{"formula": "SrNbNO2", "sg": "I4cm", "xc": "HLE17", "calculated smallest direct gap [eV]": 1.825, "experimental value": "SrNbNO2 (perovskite, I4/mcm): band gap = 1.8 eV (powder, UV-vis diffuse reflectance spectroscopy)"}
{"formula": "PdCo7Si2Ge2", "sg": "Pm", "case": "neutral missing Co atom (site 2 of 7), 24-atom supercell, referenced to the pure elements", "xc": "DFT-r2SCAN", "formation energy [eV]": 0.72}
{"formula": "MnBiS2Br(1 0 0) surface", "sg": "C2/m", "case": "18.7 Å thick film", "xc": "DFT-r2SCAN", "remark": "not the ground state", "surface energy [J/m2]": 0.40}
{"formula": "K2CuBr3", "sg": "Pnma", "case": "neutral K self-interstitial, cell size N_atoms = 48", "xc": "DFT-r2SCAN", "largest shift of a host atom [Å]": 0.485}
{"formula": "BiInTe3", "sg": "P21/m", "case": "2D form, 1-layer-thick film", "xc": "DFT (LDA)", "ionization potential [eV]": 5.35}
{"formula": "V2CGe", "sg": "R3m", "case": "(11-20) surface, 7.4 Å film", "xc": "DFT-r2SCAN", "remark": "doubtful", "largest spin moment on one atom [μB]": 0.985}
{"formula": "Sb2S3", "sg": "P-1", "case": "2D form, 1-layer-thick film", "xc": "rVV10", "cleavage energy [J/m2]": 0.36}
{"formula": "SrMgPdGe2(1 0 0) surface", "sg": "I-4m2", "case": "4.3 Å thick film", "xc": "HSE12s", "calculated band gap [eV]": 0.00}
{"formula": "Sr2Bi2O2Te3", "sg": "C2/m", "xc": "DFT-PBEsol", "remark": "without LO-TO splitting", "highest zone-center phonon [cm-1]": 492}
{"formula": "Zr4MnRh3(1 1 0) surface", "sg": "P4/mmm", "case": "9.1 Å thick film", "xc": "r2SCAN+rVV10", "remark": "doubtful: it includes the strain energy of another functional's geometry", "surface energy [J/m2]": 2.02}
{"formula": "Sc2VAlO6", "sg": "R3", "case": "N on the O site (site 2 of 2), doped with 4.17% nitrogen", "xc": "r2SCAN0", "remark": "doubtful: the cell isn't fully relaxed", "calculated widest gap near the Fermi level [eV]": 4.354, "calculated gap between filled and empty levels [eV]": 4.354, "net spin moment of the cell [μB]": 7, "largest spin moment on one atom [μB]": 1.635}
{"formula": "Nb6Mn5Ru(0 0 1) surface", "sg": "Immm", "case": "12.9 Å thick film", "xc": "DFT-r2SCAN", "density of states within about 0.2 eV of the Fermi level [states/eV per atom]": 0.624}
{"formula": "Mn2Au10AlIn", "sg": "I4/mmm", "xc": "TASK", "density of states within about 0.4 eV of the Fermi level [states/eV per atom]": 0.297, "spin polarisation near the Fermi level [%]": -11.67, "largest spin moment on one atom [μB]": 4.434}
{"formula": "CoNi2Se4(0 0 1) surface", "sg": "C2/m", "case": "5.3 Å thick film", "xc": "DFT-HSE06", "calculated band gap [eV]": 0.00}
{"formula": "Mg5Al9", "sg": "R-3m", "case": "Pb substituting for Al (site 1 of 3), 1 in 36", "xc": "SG4", "substitution energy [eV]": 0.55}
{"formula": "TiNbC2(1 1 0) surface", "sg": "P4/mmm", "case": "6.6 Å thick film", "xc": "PET-MAD-S 1.6 (machine-learned potential)", "surface energy [J/m2]": 1.74}